{"formula": "hcp ruthenium metal", "sg": "P6_3/mmc", "xc": "PBEsol", "compression modulus [GPa]": 346, "lab value": "bulk modulus 320.8 GPa (298 K, isothermal)"}
{"formula": "CdMn5Te6", "sg": "C2/m", "xc": "PBE", "electronic DOS in a window of about ±0.4 eV centered on the Fermi energy [states/eV per atom]": 0.676, "spin polarization ratio near the Fermi energy [%]": -7.26, "highest spin magnetic moment among all atomic sites [μ_B]": 3.746}
{"formula": "CsS3Ta", "sg": "P6_3mc", "case": "biaxial ε_∥ = +1%, (0001) plane", "xc": "r2SCAN", "volume [Å³ per atom]": 29.3}
{"formula": "C5Ge2Si4Sn3", "sg": "Cm", "xc": "r2SCAN", "volume [Å³ per atom]": 15.2}
{"formula": "LaNb2O8Y", "sg": "C2", "case": "sheared by +3.38% between the [001] and [010] axes", "xc": "PBE", "remark": "doubtful", "directionally averaged hole effective mass (harmonic mean) [m0]": 1.808}
{"formula": "CuAu-ordered Al0.5Ga0.5N", "xc": "PBEsol", "lowest ω_opt(Γ) (< 0 if imaginary) [cm⁻¹]": 251.6}
{"formula": "GaGePd4", "sg": "P-6m2", "xc": "MACE-MPA-0 (machine-learned potential)", "lowest ω_opt(Γ) (< 0 if imaginary) [cm⁻¹]": 13.50}
{"formula": "δ2-molybdenum mononitride", "case": "biaxial ε_∥ = +0.5%, (0001) plane", "xc": "PBEsol", "cell length a [Å]": 2.845, "c [Å]": 5.629, "ρ [g/cm³]": 9.255, "⟨d_NN⟩ [Å]": 2.163, "shortest N–neighbor distance in the first coordination shell [Å]": 2.163, "longest N–X distance (X = first-shell neighbor) [Å]": 2.163, "lab value": "unstrained MoN (hexagonal): density 9.18 g/cm³ (theoretical (full) density)"}
{"formula": "Heusler Co2SiV", "xc": "vdW-DF-cx", "calculated E_gap [eV]": 0.00}
{"formula": "MnSe3Sn", "sg": "R3", "case": "opposite spins on successive (0001) layers", "xc": "PBE", "electronic DOS in a window of about ±0.2 eV centered on the Fermi energy [states/eV per atom]": 0.411, "spin polarization ratio near the Fermi energy [%]": -30.34, "highest spin magnetic moment among all atomic sites [μ_B]": 4.043, "ΔE vs. FM start [meV per Mn atom]": 47.65}
{"formula": "GeO6Ti2", "sg": "C2", "xc": "PBE", "compression modulus [GPa]": 14}
{"formula": "C3N5Nb8", "sg": "Pmmm", "case": "biaxial ε_∥ = +1%, (001) plane", "xc": "PBE", "volume [Å³ per atom]": 11.1}
{"formula": "AlGaO3", "sg": "Cm", "case": "biaxial ε_∥ = +1%, (001) plane", "xc": "PBEsol", "volume [Å³ per atom]": 10.1}
{"formula": "FeW", "sg": "Cmmm", "xc": "PBE+rVV10L", "remark": "doubtful: it includes the strain energy of another functional's geometry", "E_form [eV atom⁻¹]": 0.15}
{"formula": "Al2BiLaO6", "sg": "P4_2/mcm", "case": "+1% [100] uniaxial strain", "xc": "PET-OMat-S+D3(BJ) (machine-learned potential)", "volume [Å³ per atom]": 10.9}
{"formula": "2H-elemental silver", "case": "initially HCP", "xc": "PBEsol", "ρ [g/cm³]": 10.75, "⟨d_NN⟩ [Å]": 2.867, "cell length a [Å]": 2.867, "c [Å]": 4.684, "minimum nearest-neighbour distance for Ag [Å]": 2.867, "lab value": "a = 2.93, c = 4.79 Å (diffraction); Ag (Fm-3m): density 10.5 g/cm³ (bulk)"}